DFT results

[r²SCAN] intermetallic TaTiNbMo₅ (Fmm2): cell volume per atom = 16.1 A^3/atom
[PET-OMat-S (machine-learned potential)] MnPt2Zn8 (Immm) (remark: not the ground state): cell volume per atom = 14.9 A^3/atom
[GGA-PBEsol] La12AsPS10 (C2/m): cell volume per atom = 25.0 A^3/atom
[GGA-PBEsol] ordered In₀.₄Al₀.₆P (C2): cell volume per atom = 22.2 A^3/atom
[r²SCAN] intermetallic Ta₃W₂Mo₂ (Fmmm): cell volume per atom = 16.6 A^3/atom
[GGA-PBEsol] HfNiGe₂ (hafnium nickel germanide) (P2₁/m): cell volume per atom = 15.5 A^3/atom
[MACE-MPA-0 (machine-learned potential)] intermetallic TiW₄ (I4/m): cell volume per atom = 16.1 A^3/atom
[HSE] Cu₂O (copper oxide) (Cmcm): cell volume per atom = 14.1 A^3/atom; vs observed: Cu2O (Pn-3m): volume = 12.96 Å³/atom (diffraction)
[r²SCAN] intermetallic Nb₂VMoCr₈ (P-4m2): cell volume per atom = 13.1 A^3/atom
[PET-MAD-S 1.6 (machine-learned potential)] intermetallic Ta₂Nb₅Pd (I4/mmm): cell volume per atom = 17.6 A^3/atom
[r²SCAN] ordered Al₀.₃₇₅In₀.₆₂₅P₀.₂₅Sb₀.₇₅ (Pm): cell volume per atom = 30.5 A^3/atom
[GGA-PBEsol] TiSi (titanium silicide) (Cmcm): cell volume per atom = 14.5 A^3/atom
[r2SCAN+rVV10] ZrCoSi (zirconium cobalt silicide) (Pnma): cell volume per atom = 14.5 A^3/atom
[r2SCAN+rVV10] intermetallic SrIn₅ (P6/mmm): cell volume per atom = 27.1 A^3/atom
[rev-vdW-DF2] FeSeF (P3m1): cell volume per atom = 15.9 A^3/atom
[r2SCAN+rVV10] intermetallic NbSn₂ (I4/mcm): cell volume per atom = 22.2 A^3/atom; vs observed: NbSn2 (Fddd): volume = 22.12 Å³/atom (diffraction)
[rVV10] ordered NbTe₀.₅Se₀.₅S (Pm): cell volume per atom = 22.5 A^3/atom
[SevenNet-l3i5 (machine-learned potential)] YAlO₃ (yttrium aluminum oxide) (Pmc2₁): cell volume per atom = 11.3 A^3/atom; vs observed: YAlO3 (P63/mmc): volume = 12.34 Å³/atom (diffraction)
[OFR2] ordered Ba₀.₅Sr₀.₅Al₂S₄ (C222): cell volume per atom = 23.9 A^3/atom
[r²SCAN] Cs₂AgPbCl₆ (cesium silver lead chloride) (Fm-3m): cell volume per atom = 30.8 A^3/atom
[r²SCAN] YTaGe (P4/nmm): cell volume per atom = 21.1 A^3/atom
[r²SCAN] ordered In₀.₅Al₀.₅P₀.₅Sb₀.₅ (P3m1): cell volume per atom = 27.5 A^3/atom
[MACE-MPA-0 (machine-learned potential)] Al₄CS₄ (Cmc2₁): cell volume per atom = 20.0 A^3/atom
[GGA-PBEsol] PtCu2Ni4 (P-1): cell volume per atom = 11.4 A^3/atom
[AM05] In₂F₃ (indium fluoride) (C2/m): cell volume per atom = 18.9 A^3/atom
[r²SCAN] Ag₂CrGaF₈ (silver chromium gallium fluoride) (Cmmm): cell volume per atom = 14.1 A^3/atom
[GGA-PBEsol] LiY (Cmmm): cell volume per atom = 25.0 A^3/atom
[r²SCAN] CsPbTlBr₆ (cesium lead thallium bromide) (P312): cell volume per atom = 43.8 A^3/atom
[GGA-PBEsol] intermetallic NiCu₃Al (R3m): cell volume per atom = 11.8 A^3/atom
[r²SCAN] Mn5Fe2Ni3 (P4/mmm) (remark: doubtful: it relaxed to a cell whose proportions differ from the given one's by over 8%): cell volume per atom = 12.7 A^3/atom
[r²SCAN] Ba2Ta2O7 (C2/m): cell volume per atom = 20.5 A^3/atom
[HISS] YZr2Ni9 (R-3m): cell volume per atom = 13.3 A^3/atom